Calculated properties

monoclinic ordered NiGe0.5Si0.5 [P21, monoclinic] by PET-OMat-S (machine-learned potential) => volume 12.3 Å³ per atom
SiC [Pmma] by GGA-PBE => volume 10.8 Å³ per atom; vs measured: SiC (R3m): volume = 10.33 Å³/atom (diffraction)
WMoS4 [P-3m1], +1.5% biaxial strain in the (0001) plane by MACE-MPA-0+D3(BJ) (machine-learned potential) => volume 18.3 Å³ per atom
orthorhombic BaPbSn2O6 [Pmm2, orthorhombic] by GGA-PBEsol => volume 14.0 Å³ per atom
Pb3SnTi2O9 [P4/mmm] by GGA-PBEsol => volume 12.6 Å³ per atom
trigonal RhNi2Ag [P3m1, trigonal] by AM05 => volume 13.0 Å³ per atom
face-centered cubic Au by GGA-PBEsol => volume 17.0 Å³ per atom; vs measured: volume = 16.88 Å³/atom (293 K, diffraction)
tetragonal SnPbGe2 [P-4m2, tetragonal], -1% biaxial strain in the (110) plane by MACE-MPA-0 (machine-learned potential) => volume 30.1 Å³ per atom
monoclinic Sr2HfRuO6 [C2/m, monoclinic], +1% biaxial strain in the (001) plane by MACE-MPA-0 (machine-learned potential) => volume 13.4 Å³ per atom
Sn3PtSe8 [P-3m1], -0.8% biaxial strain in the (0001) plane by rev-vdW-DF2 => volume 24.6 Å³ per atom
2H-AlN, +1% biaxial strain in the (10-10) plane by GGA-PBE => volume 10.8 Å³ per atom; vs measured: unstrained AlN (P63mc): volume = 10.43 Å³/atom (diffraction)
SrCuHfO4 [I4mm] by GGA-PBEsol => volume 12.1 Å³ per atom
cubic perovskite BaNbO3 [Pm-3m, cubic] by vdW-DF-cx => volume 13.9 Å³ per atom; vs measured: volume = 13.18 Å³/atom (diffraction)
ThNiSn [F-43m] by SevenNet-l3i5 (machine-learned potential) => volume 23.6 Å³ per atom; vs measured: volume = 23.31 Å³/atom (diffraction)
tetragonal LuTaO4 [P-4m2, tetragonal] by PET-OMat-S (machine-learned potential) => volume 11.2 Å³ per atom; vs measured: LuTaO4 (P2/c): volume = 11.92 Å³/atom (diffraction)
BaCaW2O8 [I-4], at 15 GPa by GGA-PBEsol => volume 12.6 Å³ per atom
hexagonal AgRu3Si2 [P6/mmm, hexagonal] by SevenNet-l3i5 (machine-learned potential) => volume 15.9 Å³ per atom
orthorhombic HfTiGe2Si2 [F222, orthorhombic] by PET-OMat-S (machine-learned potential) => volume 16.2 Å³ per atom
monoclinic ordered Mg0.375Zn0.625S [Pm, monoclinic], -1% biaxial strain in the (100) plane by LDA => volume 19.6 Å³ per atom
BiO2 [P42/mnm] by r²SCAN => volume 15.4 Å³ per atom; vs measured: BiO2 (P21/m): volume = 23.80 Å³/atom (298 K, diffraction)
rhombohedral ordered ZnS0.5Se0.5 [R3m, rhombohedral] by PET-OMat-S+D3(BJ) (machine-learned potential) => volume 21.0 Å³ per atom
orthorhombic ThPd [Pnma, orthorhombic] by r²SCAN => volume 24.4 Å³ per atom; vs measured: volume = 24.25 Å³/atom (diffraction)
orthorhombic PbSnF4 [C2221, orthorhombic], -2% biaxial strain in the (010) plane by GGA-PBEsol => volume 16.9 Å³ per atom
tetragonal SrFe2B2O6 [I4/mcm, tetragonal] by PBE+U => volume 13.5 Å³ per atom